Computed values

compound  space group  system  functional  result  experiment
PbSnTe₂  R3m, #160  uniaxially strained by +1.2% along [11̄00]  optB88-vdW  calculated minimum vertical band gap 1.061 eV  -
B₃P₂Sb  P3m1, #156  +1% (0001) biaxial strain  PBE0  calculated minimum vertical band gap 2.914 eV  -
antimony selenobromide  P3m1, #156  in the SbSeCl lattice  PBE0  calculated minimum vertical band gap 1.639 eV  -
Ba₂ScNaO₄  P4/mmm, #123  -  hybrid DFT (HSE06)  calculated minimum vertical band gap 1.993 eV  -
GeSi₄  I4̄m2, #119  -  hybrid DFT (HSE06)  calculated minimum vertical band gap 1.056 eV  -
Cd₂MgS₂Se  Imm2, #44  -  hybrid DFT (HSE06)  calculated minimum vertical band gap 2.591 eV  -
copper(I) tetracyanoborate  P4̄3m, #215  -  hybrid DFT (HSE06)  calculated minimum vertical band gap 5.008 eV  -
zinc-blende beryllium selenide  F4̄3m, #216  under 10 GPa pressure  r2SCAN+D4  calculated minimum vertical band gap 5.542 eV  BeSe (zincblende, F-43m) at ambient pressure: smallest direct gap 5.5 eV (direct gap at zone centre)
Mg₂SnGeSe₆  R3, #146  -  hybrid DFT (HSE06)  calculated minimum vertical band gap 0.869 eV  -
MgO  Fm-3m  +0.75% uniaxial strain along [111]  DD-RSH-CAM  calculated minimum vertical band gap 8.404 eV  unstrained MgO (Fm-3m): band gap 7.8 eV (direct)
InGa₄Sb₅  R3m, #160  +2.4% biaxial strain parallel to (0001), zero out-of-plane strain  PBE0  calculated minimum vertical band gap 0.604 eV; strain-induced change in total energy 13.64 meV/atom; average in-plane stress (σxx + σyy)/2 (tensile > 0) 2.838 GPa  -
InGa₂B₂As₅  R3m, #160  under 1.5 GPa pressure  hybrid DFT (HSE06)  calculated minimum vertical band gap 0.253 eV  -
AgGaI₄  I4̄, #82  under 3 GPa pressure  HISS  calculated minimum vertical band gap 3.486 eV  -
Pb₃MgSeTe₃  Amm2, #38  -  DFT (r2SCAN)  calculated minimum vertical band gap 1.070 eV  -
AgInCl₄  I4̄, #82  in the NaInCl₄ lattice  WC  calculated minimum vertical band gap 2.118 eV  -
GeSiC2  P-4m2  +2.4% biaxial strain in the (001) plane, other dimensions held  PBE0  calculated minimum vertical band gap 3.414 eV  -
AlGaN₂  R3m, #160  +0.8% (0001) biaxial strain  DFT (r2SCAN)  calculated minimum vertical band gap 3.008 eV  -
Mg₄SSe₃  Pm3̄m, #221  -  MS2  calculated minimum vertical band gap 2.439 eV  -
In₃GaSe₄  R3m, #160  -  DFT-LDA  calculated minimum vertical band gap 0.176 eV  -
wurtzite cadmium sulphide  -  uniaxially strained by +3% along [0001]  DD-r2SCANH  calculated minimum vertical band gap 2.426 eV  unstrained CdS (P63mc): band gap 2.45 eV (298 K)
delafossite CuGaO2  R-3m  -  HISS  calculated minimum vertical band gap 4.669 eV  CuGaO2 (Pna21): band gap 1.47 eV (powder, diffuse reflectance absorption edge)
Mg2H2O3  P-3m1  -3% uniaxial strain along [11-20], other dimensions held  DD-r2SCANH  calculated minimum vertical band gap 8.250 eV  -
silver aluminium selenide  P4̄m2, #115  -  DSH  calculated minimum vertical band gap 2.349 eV  AgAlSe2 (chalcopyrite, I-42d): band gap 2.55 eV
SbNO  Cc, #9  -  hybrid DFT (HSE06)  calculated minimum vertical band gap 3.127 eV  -